{"compound": "Ag₃NO₃Se", "space_group": "R3c, rhombohedral", "system": "+0.5% [11̄00] uniaxial strain", "method": "PET-MAD-S 1.6 (machine-learned potential)", "atomic volume [Å3/atom]": 15}
{"compound": "Mg₃Lu₄Al", "space_group": "P4/mmm, tetragonal", "method": "DFT (PBEsol)", "elastic stiffness coefficient c33 [GPa]": 61.49, "elastic stiffness coefficient c44 [GPa]": 60.74, "ν_VRH": 0.260, "longitudinal acoustic velocity (polycrystalline average) [km/s]": 3.624, "polycrystalline transverse sound velocity [km/s]": 2.064, "θ_D from elastic constants [K]": 237.5}
{"compound": "CdZn₄Se₄Te", "space_group": "R3m, rhombohedral", "system": "(0001) plane strained biaxially by +2%", "method": "HSE06 hybrid DFT", "theoretical band gap E_g [eV]": 0.8}
{"compound": "C₂H₆Cl₅TaTe", "space_group": "Cmc2₁, orthorhombic", "system": "under 4 GPa pressure", "method": "r2SCAN+D3(BJ)", "a-axis length [Å]": 7.690, "lattice constant b [Å]": 11.24, "lattice constant c [Å]": 10.13, "crystal density [g cm⁻³]": 3.911, "mean nearest-neighbour (NN) spacing [Å]": 1.642, "shortest bond length from H to its first coordination sphere [Å]": 1.083, "measured": "C2H6Cl5TaTe (Cmc21): a = 8.023 Å (single crystal, 100 K, single-crystal X-ray diffraction, on the paper's own axes)"}
{"compound": "Li2NbVS4", "space_group": "P-6m2", "method": "SevenNet-l3i5 (machine-learned potential)", "atomic volume [Å3/atom]": 15}
{"compound": "Ca₆HfS₈", "space_group": "Fm3̄m, cubic", "system": "+3% [111] uniaxial strain", "method": "DFT (PBEsol)", "atomic volume [Å3/atom]": 24}
{"compound": "HfPdAgAl", "space_group": "F4̄3m, cubic", "method": "HSE06 hybrid DFT", "theoretical band gap E_g [eV]": 0.0}
{"compound": "HfVPd10", "space_group": "C2/m", "method": "PET-OMat-S (machine-learned potential)", "bulk modulus [GPa]": 166}